First-principles data

r2SCAN predicts that caesium hexafluoroplatinate(IV) (Cs₂PtF₆) (space group Fm3̄m, No. 225) has an effective mass of electrons of 2.66 m_e.
PBEsol predicts that the ordered CdS₀.₅Se₀.₅(112̄0) surface (space group P3m1, No. 156) (slab thickness = 6.3 Å) has an IP of 5.95 eV.
vdW-DF-C09 gives VOClBr (space group Imm2, No. 44) a volume per atom of 18.8 Å³ per atom.
rVV10 predicts that a (010) film of SiCO4 (about 8 Å thick (on the ordered crystal's own axes), with Te for the outermost O) has an IP of 5.35 eV.
LDA gives the wurtzite aluminium nitride(101̄0) surface (slab thickness = 5.4 Å) an E_vac − E_CBM of 3.27 eV. In experiments on AlN (P63mc), the electron affinity is 1.9 eV.
LDA gives MoTiN₂ (space group P3̄m1, No. 164) an a of 2.813 Å, a c-axis length of 5.495 Å, a calculated density of 7.576 g/cc, a ⟨d_NN⟩ of 2.114 Å and a shortest interatomic contact of 2.100 Å.
PBEsol predicts that the (0001) surface of BaPb3 (space group R-3m) (5.7 Å film) has a ⟨d_NN⟩ of 3.305 Å, a vertical distance between the film's topmost and bottommost nuclei of 3.527 Å and a shortest interatomic contact of 3.181 Å.
HSE06 gives MoSeTe (space group P6̄m2, No. 187) a calculated largest energy gap near the Fermi level of 0.768 eV and a calculated energy gap between occupied and unoccupied states of 0.768 eV.
PBE predicts that the ordered Sn₀.₅Ge₀.₅O₂(100) surface (space group I4̄m2, No. 119) (slab thickness = 7.8 Å) has an IP of 6.79 eV.
HSE06@PBE gives the tetragonal caesium bifluoride(100) surface (slab thickness = 9.2 Å) an IP of 9.23 eV.
r2SCAN gives zinc-blende gallium mononitride (space group F4̄3m, No. 216) a volume per atom of 11.4 Å³ per atom. As measured, GaN (P63mc) has a volume of 11.52 Å³/atom (diffraction).
r2SCAN predicts that the Pb₂Rh(101) surface (space group I4/mcm, No. 140) (slab thickness = 4.5 Å) (remark: doubtful: it includes the strain energy of another functional's geometry) has an E_surf of 0.66 J m⁻².
HSE06 predicts that the (110) surface of KH (space group Fm-3m) (15.9 Å film) has a calculated VBM–CBM gap of 3.27 eV.
PBE predicts that PtRbCsCl₆ (space group F4̄3m, No. 216) has a calculated density of 3.694 g/cc, a ⟨d_NN⟩ of 2.646 Å, an a of 10.40 Å, an average nearest-neighbor distance around Rb (CN = 12) of 3.687 Å and an average nearest-neighbor distance around Cs (CN = 12) of 3.687 Å.
PW91 predicts that V_Ir (q = 0) (next to 11 Ir and 1 Ru) in Ir₆Ru (space group C2/m, No. 12) (Ru-rich environment, 28 atoms per supercell) (remark: doubtful: it includes the strain energy of another functional's geometry) has a formation energy of 1.83 eV.
PBE predicts that Cd_Al in ordered Ga₁.₅Al₀.₅O₃ (space group R3, No. 146) (on 1 of 4 sublattice sites) has an a of 5.059 Å, a c-axis length of 13.67 Å, an average distance from the dopant site to its 6 nearest neighbors of 2.217 Å and a ΔV/V (per-atom volumes) of 3.604 %.
SCAN gives the (100) surface of GeSiO4 (space group P-421m) (8.6 Å film) (remark: doubtful: it includes the strain energy of another functional's geometry) an E_surf of 1.30 J m⁻².
PBE gives S substituting for P in GaAlNP (space group Pmm2) (1 in 8) a N(E) within ~0.4 eV of E_F of 0.071 states/eV per atom.
PBEsol+D3(BJ) predicts that the (11-20) surface of PbSiC2 (space group R3m) (6.8 Å film) has an E_vac − E_CBM of 3.72 eV.
PET-OMAD-S (machine-learned potential) predicts that In3AlGa2P3As3 (space group Cm) has a volume per atom of 24.1 Å³ per atom.
PBEsol predicts that V_Te (q = 0) in a sheet of indium(II) telluride (InTe) (36 atoms per supercell) has an IP of 5.27 eV.
SevenNet-0 (machine-learned potential) gives Ga_Si in willemite-II trisilicon tetranitride (space group I4̄3d, No. 220) (on 1 of 12 sublattice sites) a substitutional energy of 2.64 eV.
r2SCAN predicts that the monoclinic magnesium wolframate(001) surface (slab thickness = 9.9 Å) (remark: doubtful: it includes the strain energy of another functional's geometry) has an E_surf of 1.30 J m⁻².
LDA gives BiCuOTe (space group P4/nmm, No. 129) a calculated VBM–CBM gap of 0.00 eV. When it is measured, the band gap is 0.4 eV (approximate value).
RPBE gives a (11-20) film of ordered Ga₀.₅Al₀.₅N (~8 Å thick, outermost Ga replaced by Sc) an E_vac − E_CBM of 1.94 eV.
r2SCAN gives the (110) surface of LaTh3Zn2 (space group Fmm2) (7.3 Å film) a calculated VBM–CBM gap of 0.00 eV.
LDA gives the (100) surface of CaBe2Ge2 (space group P4/nmm) (8.1 Å film) (remark: doubtful: it includes the strain energy of another functional's geometry) an E_surf of 1.34 J m⁻².
WC gives Au_Mg in InMg₃Ca₂ (space group R3̄m, No. 166) (on 1 of 12 sublattice sites) (remark: doubtful: it includes the strain energy of another functional's geometry) a substitutional energy of -1.06 eV.
r2SCAN gives WNb₂CN₂ (space group P3m1, No. 156) (remark: doubtful) a N(E) within ~0.4 eV of E_F of 0.152 states/eV per atom.
PBE+D3(BJ) predicts that a sheet of ZrHf₂S₆ (space group C2/m, No. 12) (1-layer-thick film) has a hole effective mass (harmonic mean over directions) of 0.255 m_e.
PBEsol predicts that ordered Hf₀.₈Zr₀.₂N (space group Immm, No. 71) has an E_form of -1.96 eV/atom.
r2SCAN predicts that the MoNaO₂(112̄0) surface (space group R3̄m, No. 166) (slab thickness = 8.5 Å) has a workfunction of 2.27 eV.